Calculated properties

C15 UIr2
functional: DFT (PBEsol)
volume: 17.1 Å³ per atom
measured: volume = 17.64 Å³/atom (diffraction)

MgGaF5 (C2/c), -1.2% biaxial strain in the (100) plane
functional: hybrid DFT (HSE06)
calculated band gap: 7.88 eV

InAl5P2As4 (P3m1), -0.5% biaxial strain in the (0001) plane
functional: GFN1-xTB (tight binding)
volume: 22.2 Å³ per atom

B2 In2 Ru3 (#65)
functional: hybrid DFT (HSE06)
remark: without LO-TO splitting
highest zone-center phonon frequency: 748 cm⁻¹

Cd5 Ga1 Mn2 (#55)
functional: DFT (PBEsol)
longitudinal speed of sound in a polycrystal: 3.722 km/s
transverse speed of sound in a polycrystal: 1.907 km/s
elastic Debye temperature: 244.4 K

S2 Se2 Ti1 W1 (#164), cell parameters taken from NbWS2Se2
functional: r²SCAN+D3(BJ)
density of states within about 0.4 eV of the Fermi level: 0.248 states/eV per atom
shear modulus (Hill average): 29.71 GPa
Young's modulus (Hill average): 74.43 GPa
elastic constant C11: 181.2 GPa
elastic constant C12: 54.17 GPa
elastic constant C13: 8.29 GPa

CrFeRhGe (F-43m)
functional: DFT (PBEsol)
net magnetic moment: 0.75 μB per atom
measured: CrFeRhGe (alloy, Fm-3m): saturation moment per atom = 0.725 μB (3 K, saturation magnetisation from M-H curve)

Ag2 Cu1 In1 S4 (#121)
functional: DFT (PBEsol)
remark: doubtful: the average over energy may be far from the value at the Fermi level itself, and can even change the other way
density of states within about 0.2 eV of the Fermi level: 0.658 states/eV per atom

C5 Ta3 W2 (#166)
functional: PET-OMAD-S (machine-learned potential)
volume: 10.7 Å³ per atom

Se6 Ti1 W2 (#187), cell parameters taken from W2TiS6
functional: r²SCAN+rVV10
calculated band gap: 0.00 eV

As1 Cd1 Ge2 Hg1 P3 (#1)
functional: hybrid DFT (HSE06)
calculated smallest direct gap: 0.959 eV
median energy of the optical transitions: 4.005 eV

ZrIr (P4/mmm)
functional: DFT (r2SCAN)
elastic constant C13: 177.5 GPa
elastic constant C33: 315.6 GPa
elastic constant C44: 54.18 GPa
Poisson's ratio (Hill average): 0.379
longitudinal speed of sound in a polycrystal: 4.567 km/s
transverse speed of sound in a polycrystal: 2.019 km/s

ordered Ba0.75Ca0.25S (#123)
functional: PET-OMat-S (machine-learned potential)
elastic constant C44: 19.52 GPa
Poisson's ratio (Hill average): 0.251
longitudinal speed of sound in a polycrystal: 4.483 km/s
transverse speed of sound in a polycrystal: 2.586 km/s
elastic Debye temperature: 270.9 K

C24H20O4 (#14)
functional: HSE06+D3(BJ)
calculated band gap: 0.93 eV

As1 Cs2 P1 Zn2 (#187)
functional: DFT (PBEsol)
formation energy: -0.41 eV per atom

Hf5Ga3 (P63/mcm)
functional: SevenNet-0 (machine-learned potential)
volume: 19.8 Å³ per atom
measured: volume = 19.48 Å³/atom (diffraction)

Al1 Fe3 Mn2 (#123)
functional: DFT (PBEsol)
formation energy: -0.09 eV per atom

Ga2 O7 Si2 (#12)
functional: TPSS
hole mass (harmonic mean over directions): 1.528 m_e

Ni3 Sb1 (#194)
functional: r²SCAN+rVV10
density of states within about 0.2 eV of the Fermi level: 0.709 states/eV per atom

Au2 Co2 In3 Sb3 (#156)
functional: DFT (r2SCAN)
formation energy: -0.04 eV per atom

YZrSbO6 (P-31m)
functional: DFT (r2SCAN)
volume: 13.5 Å³ per atom

Cd3MgS3Te (Amm2)
functional: DFT (LDA)
remark: doubtful: it includes the strain energy of another functional's geometry
formation energy: -0.65 eV per atom

Cd1 Mg2 O4 Zn1 (#156), -1.2% biaxial strain parallel to (0001)
functional: optPBE-vdW
mean electron effective mass: 0.27 electron masses

As2 Ge3 Sb1 (#12), -1.5% biaxial strain parallel to (001)
functional: r²SCAN+D3(BJ)
calculated band gap: 0.21 eV

Al1 Ga2 In1 N2 P2 (#3), uniaxially strained by +2% along [010], zero transverse strain
functional: DFT (r2SCAN)
mean distance to the nearest neighbour: 2.117 Å
shortest distance from P to its first shell of neighbours: 2.308 Å
longest distance from P to its first shell of neighbours: 2.444 Å

Cd1 In4 S3 (#13)
functional: DFT (PBEsol)
density of states within about 0.4 eV of the Fermi level: 0.310 states/eV per atom

wolframite InTaO4 (P2/c), +2% biaxial strain in the (010) plane
functional: DFT (r2SCAN)
median energy of the optical transitions: 8.015 eV
energy relative to the unstrained cell: 8.743 meV/atom
mean in-plane stress, positive in tension: 5.963 GPa

Hf3 Te2 (#139)
functional: HSE06+D3(BJ)
calculated band gap: 0.00 eV

Bi2 Te3 (#164), -2% biaxial strain parallel to (0001)
functional: HSE06+D3
calculated smallest direct gap: 1.207 eV
hole mass (harmonic mean over directions): 0.463 m_e
energy relative to the unstrained cell: 5.612 meV/atom
mean in-plane stress, positive in tension: -1.448 GPa
measured: unstrained Bi2 Te3 (R-3m): smallest direct gap = 0.18 eV, hole mass = 0.21 m_e (300 K)

Ag1 Tl5 (#140)
functional: DFT (PBEsol)
elastic constant C33: 55.79 GPa
elastic constant C44: 5.60 GPa
Poisson's ratio (Hill average): 0.425
longitudinal speed of sound in a polycrystal: 2.000 km/s
transverse speed of sound in a polycrystal: 0.722 km/s
elastic Debye temperature: 81.04 K

Ca1 O2 Zn1 (#59), +2.4% biaxial strain parallel to (001)
functional: vdW-DF2
remark: doubtful
hole mass (harmonic mean over directions): 1.056 m_e

mu-Nb6Co7 (R-3m)
functional: r²SCAN+SOC
net magnetic moment: 0.79 μB per atom